Calculated properties

Crystal	Symmetry	System	Functional	V/N [Å^3/atom]	experimental value
CdZnO2 (cadmium zinc oxide)	P-4m2, #115	+1% biaxial strain in the (100) plane	GGA-PBE	14.7	-
In2CO3	P6_3/mcm, #193	-	rSCAN	15.8	-
BaAg2S2 (barium silver sulfide)	P-3m1, #164	-	AM05	23.0	volume 23.97 Å³/atom (diffraction)
Al3PAs2	Imm2, #44	-0.5% uniaxial strain along [010]	GFN1-xTB (tight binding)	21.5	-
CuInBr4 (copper indium bromide)	C2/m, #12	-	DFT-LDA	25.2	-
SiC	P6_3/mmc, #194	-	non-SCC DFTB (tight binding)	11.5	SiC (R3m): volume 10.33 Å³/atom (diffraction)
Cs2PbSe3	C2/m	at 3 GPa	GGA-PBEsol	33.0	-
InGaAl2N4 (indium gallium aluminum nitride)	Pm, #6	-1% biaxial strain in the (001) plane	PET-OMat-S (machine-learned potential)	12.0	-
Ni2PCl	P-4m2, #115	+0.8% biaxial strain in the (110) plane	PET-OMat-S (machine-learned potential)	15.7	-
tausonite (TiSrO3)	-	at 7.5 GPa	PET-OMat-S (machine-learned potential)	11.8	TiSrO3 (Pm-3m) at ambient pressure: volume 11.91 Å³/atom (diffraction)
KCuZrS3	Cmcm	-	GGA-PBE	22.1	-
intermetallic MnPdNi6	P4/mmm, #123	-	PET-OMat-S (machine-learned potential)	11.6	-
intermetallic CaTaFe4	F-43m, #216	+1% biaxial strain in the (001) plane	MACE-MPA-0 (machine-learned potential)	14.7	-
SrSi2	P6/mmm	-	r²SCAN	22.9	SrSi2 (P4332): volume 23.26 Å³/atom (diffraction)
Ba2TiNbO6 (barium titanium niobium oxide)	P4/mmm, #123	-	MACE-MPA-0 (machine-learned potential)	13.8	-
CoNiGe2 (cobalt nickel germanide)	Pmn2_1, #31	-	MACE-MPA-0 (machine-learned potential)	13.4	-